Formula	Space group	Case	Theory	Remark	Result	measured
half-Heusler HfIrBi	-	-	Meep, on r2SCAN+rVV10	-	dense-line contrast of the mask 91.5 %; mask ΔBF between two pitches 7.3 nm	-
Li2CuIn2AlTe6	I-42d	-	r²SCAN	-	rigidity modulus 16 GPa; Young's modulus 41 GPa	-
Ba2PI	R-3m	-	HSE	-	computed minimum direct energy gap 1.91 eV	-
InGaHf2N2Cl2	P-3	wavelength: 633, thickness: 10	r2SCAN+rVV10	-	reflectance difference between polarizations at 633 nm 49 points	-
Zn2HfZrN4	Pmc21	-	r²SCAN	-	computed energy band gap 2.58 eV	-
Al3Si2	R-3m	-	r²SCAN	-	volume 14.9 Å³/atom	-
marcasite iron disulfide	Pnnm	(101)-oriented surface, ISPIN = 1	r²SCAN	-	valence band maximum below the vacuum level 4.95 eV	-
HfTa6TeO20	P-4m2	-	a calculation of effective masses (r2SCAN on HSE06's structure, without spin-orbit coupling)	or more	effective electron mass mn* in the direction of largest mass 50 m_e; highest hole effective mass in any crystal direction 50 m_e	-
CuRhTe2	P-3m1	-	r²SCAN	-	density ρ 8.50 g/cm3; E_compound − E_competing phases 109 meV per atom; total DOS at the Fermi energy 0.34 per eV per atom	-
β1-NiZn	-	-	r2SCAN-L	-	volume 11.8 Å³/atom	volume 12.19 Å³/atom (diffraction)
Hf3ZrC4	R-3m	-	r²SCAN	-	root-mean-square band velocity at EF 7.28 10⁵ m/s; a-axis plasma frequency 3.59 eV; plasma frequency ωp along b 3.59 eV; plasma frequency for light polarized along c 3.64 eV	-
Cu3BS4	P-43m	-	r2SCAN, for the best-conducting or the mean polarisation	-	lowest plasmon energy (best-conducting or mean polarization) 2.21 eV	-
CoMoTe4	P63/mmc	-	r²SCAN	-	electrical resistivity of a square nanowire 8 nm wide at 300 K (r2SCAN) 165.4 μΩ-cm	-
TlAgCd2Te4	Pmn21	-	r2SCAN+rVV10	-	density ρ 6.28 g/cm3; atomisation energy per atom 2.58 eV/atom	-
MnNi6Cu	Fm-3m	-	GGA-PBEsol	-	electrical resistivity due to phonon scattering at 300 K along the least resistive direction 7.62 μΩ-cm; mean current spin polarization ⟨P⟩ (e-ph scattering only) 67 %; unsigned mean current spin polarisation with phonon scattering alone 67 %; maximum spin polarization of the phonon-limited current over all directions 67 %	-
delafossite CuGaO2	R-3m	-	HSE	-	computed minimum direct energy gap 3.88 eV; computed Eg^SOC 2.49 eV	band gap 2.55 eV (powder, optical absorption); CuGaO2 (Pna21): band gap 1.47 eV (powder, diffuse reflectance absorption edge)